DFT results

## BaTaO3 [#221], (111) biaxial strain, ε = -1%
PBEsol results
volume per atom: 13.4 Å³ per atom

## TiPtSiGe [#31]
SCAN results
DOS within ~0.2 eV of EF: 0.348 states/eV per atom

## KLaSn2O6 [I-42m]
PBEsol results
enthalpy of formation: -2.19 eV/atom

## GeSi2N4 [#122]
LDA results
volume per atom: 10.1 Å³ per atom

## 8H-SiC [P63mc]
HSE06@PBE results
theoretical band gap: 2.72 eV
measured: band gap = 2.8 eV (8-layer polytype, optical)

## IrCo2Ni [#156], +1% strain along [1-100], no Poisson relaxation
PBE results
average nearest-neighbor distance ⟨dNN⟩: 2.503 Å
minimum first-shell coordination distance d_min of Ir: 2.605 Å
maximum first-shell bond length around iridium: 2.636 Å

## Pb2SnTiO6 [#160]
LDA results
remark: doubtful: it includes the strain energy of another functional's geometry
enthalpy of formation: -2.12 eV/atom

## Bi2Al4O9 [Pbam], +1% biaxial strain in the (001) plane
PBE results
energy relative to the unstrained structure: 1.683 meV/atom
mean in-plane stress (negative in compression): 2.178 GPa

## VNbSe4 [Pmma]
HSE06 results
largest on-site spin moment: 1.700 μ_B

## InAlSb2 [#115], under uniaxial strain of -0.5% in the [100] direction
PBE+D3(BJ) results
volume per atom: 32.1 Å³ per atom

## PbB2CGe [#46], under an applied pressure of 9 GPa
PW91 results
DOS within ~0.2 eV of EF: 0.156 states/eV per atom

## W2Mo2BP [#4], +1.5% strain along [100], no Poisson relaxation
PET-MAD-S 1.6 (machine-learned potential) results
energy relative to the unstrained structure: 4.602 meV/atom
applied uniaxial stress (σ > 0 for tension): 6.815 GPa

## Pt4Ni4Ge3Si5 [#6]
PBEsol results
minimum first-shell coordination distance d_min of Ni: 2.299 Å
maximum first-shell bond length around nickel: 2.899 Å

## CaH4ZnO4, sheet
PBE results
average electron effective mass: 0.61 m0

## BAlN2 [P-4m2], -1.5% biaxial strain in the (001) plane, other dimensions held
PBE+D3(BJ) results
energy relative to the unstrained structure: 7.296 meV/atom
mean in-plane stress (negative in compression): -9.666 GPa

## Rh2CdSn [#225]
PBEsol results
DOS within ~0.2 eV of EF: 0.611 states/eV per atom
mean magnitude of the group velocity on the Fermi surface: 3.794 10⁵ m/s

## hexagonal perovskite rubidium nickel trichloride, under uniaxial strain of +2% in the [0001] direction
r2SCAN results
volume per atom: 25.1 Å³ per atom
measured: unstrained RbNiCl3 (P63/mmc): volume = 24.74 Å³/atom (diffraction)

## diamond (carbon), under an applied pressure of 1.5 GPa
PBE results
Hill shear modulus: 526.3 GPa
Hill-averaged Young's modulus: 1127 GPa
single-crystal elastic constant C11: 1063 GPa
single-crystal elastic constant C12: 125.1 GPa
single-crystal elastic constant C44: 568.5 GPa
measured: C (diamond, Fd-3m) at ambient pressure: shear modulus = 534.3 GPa (Brillouin scattering), Young's modulus = 1200 GPa (approximate value), C11 = 1080 GPa, C12 = 124 GPa (single crystal, 298 K, adiabatic), C44 = 578 GPa (single crystal, 298 K, adiabatic)

## hexagonal close-packed lanthanum metal, under biaxial strain of +1.6% in the (0001) plane, other dimensions fixed
LDA results
DOS within ~0.2 eV of EF: 1.825 states/eV per atom
mean magnitude of the group velocity on the Fermi surface: 3.761 10⁵ m/s
energy relative to the unstrained structure: 3.151 meV/atom
mean in-plane stress (negative in compression): 0.888 GPa

## Pt2Mg3 [P63/mmc]
PET-OMAD-S (machine-learned potential) results
enthalpy of formation: -0.52 eV/atom

## Ga4AlP5 [#160]
HSE06 results
theoretical band gap: 2.31 eV

## cubic barium metastannate [#221]
PBE results
VRH Poisson's ratio: 0.226
polycrystalline P-wave velocity: 6.041 km s⁻¹
transverse wave speed cT in a polycrystalline solid: 3.595 km s⁻¹
θD from elastic constants: 483.8 K
measured: Poisson's ratio = 0.22 (cubic, ceramic, 298 K, about 95% dense, derived from measured E and G), longitudinal speed of sound = 6.37 km/s (at 95% of full density, at room temperature, by ultrasonic pulse-echo, on a polycrystal), transverse speed of sound = 3.81 km/s (at 95% of the theoretical density, at room temperature, by ultrasonic pulse-echo, on a sintered polycrystal), Debye temperature = 522 K (cubic, ceramic, from elastic constants)

## In3Ga2P4As [#160], under an applied pressure of 4 GPa
PBE+D3 results
mh* (harmonic average over directions): 0.151 m0

## V6O7F5 [Amm2], Amm2 order with 62% unlike pairs
PET-OMat-S (machine-learned potential) results
volume per atom: 11.5 Å³ per atom

## CoNiSi4 [#166], (0001) biaxial strain, ε = +2%
PET-OMat-S (machine-learned potential) results
energy relative to the unstrained structure: 7.511 meV/atom
mean in-plane stress (negative in compression): 4.694 GPa

## HfNbCr2Mo4 [#123], +2% strain along [001], no Poisson relaxation
r2SCAN results
average nearest-neighbor distance ⟨dNN⟩: 2.718 Å
minimum first-shell coordination distance d_min of Nb: 2.708 Å
maximum first-shell bond length around niobium: 2.708 Å

## TiSi [Cmmm], +1.5% uniaxial strain along [001], other dimensions held
PBE results
minimum optical phonon frequency ω_min at the Γ point (imaginary modes negative): 114.2 cm⁻¹

## Pt3Ni3GeSi2 [#174]
LDA results
remark: doubtful: it includes the strain energy of another functional's geometry
enthalpy of formation: -0.57 eV/atom

## K2Zn3P2Br2 [Ima2], +3% shear strain between [001] and [100]
PBE results
average nearest-neighbor distance ⟨dNN⟩: 2.612 Å
minimum first-shell coordination distance d_min of K: 3.395 Å
maximum first-shell bond length around potassium: 4.367 Å

## tungsten(IV) sulfide (WS2) [#194], under an applied pressure of 3 GPa
GFN1-xTB (tight binding) results
volume per atom: 16.3 Å³ per atom
measured: WS2 (P63/mmc) at ambient pressure: volume = 17.68 Å³/atom (diffraction)

## Sr2PbSnO6 [#225]
MACE-MPA-0 (machine-learned potential) results
volume per atom: 14.8 Å³ per atom

## oxovanadium(V) phosphate (VPO5) [#129]
PBEsol results
enthalpy of formation: -2.32 eV/atom
measured: VPO5 (phase not stated): formation enthalpy = -1658.5 kJ/mol (298 K)